DFT results

Within HSE06, triclinic V₂AgO₆ [No. 2] is found to have a largest spin moment on one atom of 0.551 μB.

Within HSE06, the Se(Cl) defect (12-fold site) in hexagonal Ba₂SrCl₆ [No. 189] (1 in 36) (remark: doubtful) is found to have a largest spin moment on one atom of 0.737 μB.

Within HSE06+D3(BJ), hexagonal W₃VSe₈ [No. 187] is found to have a largest spin moment on one atom of 1.259 μB.

a monoclinic LiMnF₄(001) slab [No. 14] (13.1 Å film) was studied in HSE06, where its largest spin moment on one atom equals 3.453 μB.

Within AM05+U, tetragonal Li₂VGeO₅ [No. 129] is found to have a largest spin moment on one atom of 1.033 μB.

Within GGA-PBEsol, Re substituting for Sn in La2Sn2O7 [Fd-3m] (1 in 8) (remark: doubtful: two programs disagree under PBEsol) is found to have a largest spin moment on one atom of 1.664 μB.

an orthorhombic Mn₂ZrWO₈(010) slab [No. 65] (3.5 Å film) was studied in PBEsol+SOC (remark: not the ground state), where its largest spin moment on one atom equals 3.629 μB and its largest orbital moment on one atom, in size equals 0.003 μB.

Within r²SCAN, an orthorhombic LaFe₂AlO₆(100) slab [No. 44] (11.1 Å film) is found to have a largest spin moment on one atom of 3.976 μB.

a trigonal TlCrVI₆(112̄0) slab [No. 149] (3.5 Å film) was studied in LDA, where its largest spin moment on one atom equals 3.724 μB.

Within HSEsol, an elpasolite Rb₂NaNiF₆(110) slab (11.8 Å film) is found to have a largest spin moment on one atom of 0.864 μB.

Cl substituting for O (next to 3 Co and 1 Cu) in Cu2CoCrO4 [C2/m] (1 in 16) was studied in GGA-PBEsol, where its largest spin moment on one atom equals 2.383 μB.

Within HSE06, a trigonal TlCrOsO₆(112̄0) slab [No. 149] (5.1 Å film) is found to have a largest spin moment on one atom of 0.942 μB.

Within optB88-vdW, NaMoTl2F6 [Fm-3m] is found to have a largest spin moment on one atom of 2.401 μB.

Within TASK, wolframite-type NiMoO₄ is found to have a largest spin moment on one atom of 1.667 μB. In the lab, NiMoO4 (C2/m) shows an ordered moment of 1.62 μB (for Ni, 1.5 K, neutron powder diffraction).

The P(O) defect (site 15 of 15) in orthorhombic Al₁₀Ge₂O₁₉ [No. 36] (1 in 38) was studied in r²SCAN, where its largest spin moment on one atom equals 0.399 μB.

monoclinic Na₂MnTiS₄ [No. 10] was studied in HSE06, where its largest spin moment on one atom equals 4.455 μB.